{"formula": "tetragonal Au4Hf2Sn4Zr", "sg": "I-42m", "case": "neutral Sn-site vacancy (site 2 of 2), 33 atoms/cell", "xc": "HSE06 hybrid DFT", "calculated HOMO-LUMO energy gap ΔE_HL [eV]": 0.172}
{"formula": "TiSn4S10", "sg": "P-3m1", "case": "In substituting for Sn (site 2 of 2), 1 in 16", "xc": "r²SCAN+rVV10", "remark": "doubtful", "total magnetic moment per cell [μB]": 1}
{"formula": "tetragonal ordered BeSe0.5Te0.5", "sg": "I-42d", "xc": "SevenNet-l3i5 (machine-learned potential)", "B_0 [GPa]": 56}
{"formula": "tetragonal FeTi2", "sg": "I4/mmm", "xc": "EAM (force field)", "remark": "doubtful: it relaxed to a cell whose proportions differ from the given one's by over 8%", "B_0 [GPa]": 128}
{"formula": "trigonal Co2Ge2ScZn(11-20) surface", "sg": "P-3m1", "case": "slab thickness = 4.0 Å", "xc": "DFT (PBEsol)", "density of states within about 0.2 eV of the Fermi energy [states/eV per atom]": 0.810}
{"formula": "monoclinic Al6InN8Y", "sg": "Pm", "case": "substitutional Hg impurity at the Al site (site 2 of 6), 1 in every 12 substituted", "xc": "HSE06 hybrid DFT", "remark": "doubtful: the run may have ended in a false, metastable or unconverged electronic or spin state", "calculated largest gap near E_F [eV]": 1.480, "calculated HOMO-LUMO energy gap ΔE_HL [eV]": 0.000}
{"formula": "orthorhombic O8SiW3", "sg": "C222", "xc": "DFT (PBEsol)", "calculated band gap E_g [eV]": 0.0}
{"formula": "tetragonal LaNiPdSb2(100) surface", "sg": "P4/nmm", "case": "slab thickness = 6.8 Å", "xc": "BEEF-vdW", "remark": "doubtful: it includes the strain energy of another functional's geometry", "surface formation energy [J/m^2]": 0.9}
{"formula": "monoclinic La3NSeTe(110) surface", "sg": "P2_1/m", "case": "slab thickness = 11.4 Å", "xc": "DFT-LDA", "density of states within about 0.2 eV of the Fermi energy [states/eV per atom]": 0.555}
{"formula": "tetragonal ordered CaIrGe0.5Si0.5", "sg": "P4mm", "case": "neutral Ir-on-Ge antisite defect, 24 atoms/cell", "xc": "r²SCAN+rVV10", "density of states within about 0.4 eV of the Fermi energy [states/eV per atom]": 0.432}
{"formula": "orthorhombic CaNb3O6", "sg": "Immm", "case": "substitutional Cl impurity at the O site (site 3 of 3), 1 in every 24 substituted", "xc": "WC", "remark": "doubtful: it includes the strain energy of another functional's geometry", "substitution energy [eV]": 4.3}
{"formula": "tetragonal Cu2Hf(110) surface", "sg": "I4/mmm", "case": "slab thickness = 11.5 Å", "xc": "DFT (PBEsol)", "density of states within about 0.2 eV of the Fermi energy [states/eV per atom]": 0.472}
{"formula": "HfZr2Cu", "sg": "P4/mmm", "case": "(110) surface, 4.4 Å film", "xc": "HSE06 hybrid DFT", "remark": "doubtful: it includes the strain energy of another functional's geometry", "surface formation energy [J/m^2]": 1.6}
{"formula": "tetragonal Sc4ZnZr(110) surface", "sg": "P4/mmm", "case": "slab thickness = 9.1 Å", "xc": "HISS", "density of states within about 0.2 eV of the Fermi energy [states/eV per atom]": 0.774}
{"formula": "Ru3RhAl4", "sg": "P4/mmm", "case": "(110) surface, 10.5 Å film", "xc": "r2SCAN meta-GGA", "vacuum work function [eV]": 4.8}
{"formula": "trigonal PtSe8SnTa2", "sg": "P3m1", "case": "neutral Ta-site vacancy (site 1 of 2), 36 atoms/cell", "xc": "r2SCAN meta-GGA", "density of states within about 0.4 eV of the Fermi energy [states/eV per atom]": 0.336}
{"formula": "monoclinic Ba2Cd2Cu2S5(100) surface", "sg": "C2/m", "case": "slab thickness = 13.2 Å", "xc": "MACE-MPA-0 (machine-learned potential)", "surface formation energy [J/m^2]": 0.4}
{"formula": "hexagonal GaGeN2Ti4", "sg": "P-6m2", "xc": "r2SCAN meta-GGA", "E_form [eV per atom]": -1.3}
{"formula": "Y5Ge3", "sg": "Fmmm", "xc": "HSE12s", "density of states within about 0.4 eV of the Fermi energy [states/eV per atom]": 0.756}
{"formula": "orthorhombic ordered YAs0.5P0.25Sb0.25", "sg": "Cmmm", "xc": "PET-MAD-S 1.6 (machine-learned potential)", "mean atomic volume [Å³/atom]": 25}
{"formula": "hexagonal C2GaSTi4(11-20) surface", "sg": "P-6m2", "case": "slab thickness = 6.2 Å", "xc": "DFT (PBEsol)", "vacuum work function [eV]": 3.5}
{"formula": "monoclinic GaS", "sg": "Cm", "xc": "HSE06+D3(BJ)", "mean atomic volume [Å³/atom]": 21, "experimental value": "GaS (P63/mmc): volume 21.57 Å³/atom (diffraction)"}
{"formula": "tetragonal ordered LiCl0.5Br0.5", "sg": "P-4m2", "case": "neutral Br-site vacancy, 32 atoms/cell", "xc": "PBEsol+D3(BJ)", "total magnetic moment per cell [μB]": 1, "maximum site-projected spin moment [μB]": 0.211}
{"formula": "monoclinic Al4B3GaN8", "sg": "Cm", "case": "neutral N-site vacancy (site 3 of 8), 32 atoms per supercell, pure elements as reference", "xc": "r²SCAN+D4", "defect formation enthalpy ΔH_f [eV]": 5.2}